Calculations on Ag2I4KLi [I222] with PET-OMAD-S+D3(BJ) (machine-learned potential) yield a cell volume per atom of 30 Å3/atom.

Calculations on AsS4Y [P-1] with PET-OMAD-S+D3(BJ) (machine-learned potential) yield a cell volume per atom of 22 Å3/atom.

Calculations on Cu9LiNi2 [P-3m1] with HSE06 hybrid DFT yield a cell volume per atom of 12 Å3/atom.

With PET-MAD-S 1.6 (machine-learned potential), we obtain for AlBaCuSi2 [I-4m2] a cell volume per atom of 20 Å3/atom.

Calculations on CaHfIr2Zr [I-4m2] with BEEF-vdW yield a cell volume per atom of 23 Å3/atom.

With SevenNet-l3i5 (machine-learned potential), we obtain for Mg2Sc2Ni [Fmmm] a cell volume per atom of 20 Å3/atom.

With DFT (PBEsol), we obtain for Ge8NiPd3 [C2] a cell volume per atom of 16 Å3/atom.

Calculations on O2PbZn [P4mm] with r2SCAN+rVV10 yield a cell volume per atom of 17 Å3/atom.

Calculations on Y2Au3Ge [Pmm2] with r2SCAN meta-GGA yield a cell volume per atom of 21 Å3/atom.

Calculations on Cd2Hg5S6Se2Zn [P1] with Stillinger-Weber (force field) yield a cell volume per atom of 25 Å3/atom.

Calculations on Co2Ti2Y [I4/mmm] with r2SCAN+rVV10 yield a cell volume per atom of 17 Å3/atom.

With DFT (PBEsol), we obtain for CeCs2I6 [P-3m1] a cell volume per atom of 45 Å3/atom.

Calculations on diarsenic triselenide [C2/m] with rev-vdW-DF2 yield a cell volume per atom of 24 Å3/atom. Experimentally, As2Se3 (C2/m) has a volume of 23.13 Å³/atom (diffraction).

Calculations on BaBiCa [P4/nmm] with r2SCAN meta-GGA yield a cell volume per atom of 39 Å3/atom.

Calculations on As2ScTi3 [I4mm] with r2SCAN meta-GGA yield a cell volume per atom of 17 Å3/atom.

With rigid-ion Morse (force field), we obtain for Ca4MgO6Sr [C2/m] a cell volume per atom of 14 Å3/atom.

With r2SCAN+rVV10, we obtain for AlIn3B4Sb6As2 [Cm] a cell volume per atom of 24 Å3/atom.

With r2SCAN meta-GGA, we obtain for CoPTe [Pca2_1] a cell volume per atom of 17 Å3/atom.

With SevenNet-0 (machine-learned potential), we obtain for As2C6PSe3Zr12 [P-62m] a cell volume per atom of 17 Å3/atom.

With HSE06 hybrid DFT, we obtain for HfNb2WSi2 [Fmm2] a cell volume per atom of 16 Å3/atom.

Calculations on LiInS2 [Pna21] with HSE06 hybrid DFT yield a cell volume per atom of 23 Å3/atom. Measurements on LiInS2 (Pna21) find a volume of 22.43 Å³/atom (diffraction).

Calculations on Ag2AlAu6 [Immm] with EAM (force field) yield a cell volume per atom of 17 Å3/atom.

Calculations on AuKSe [Cmcm] with PET-OMAD-S (machine-learned potential) yield a cell volume per atom of 29 Å3/atom. Experimentally, it has a volume of 29.27 Å³/atom (diffraction).

With PET-MAD-S 1.6 (machine-learned potential), we obtain for C2V3 [P4/mbm] a cell volume per atom of 9 Å3/atom.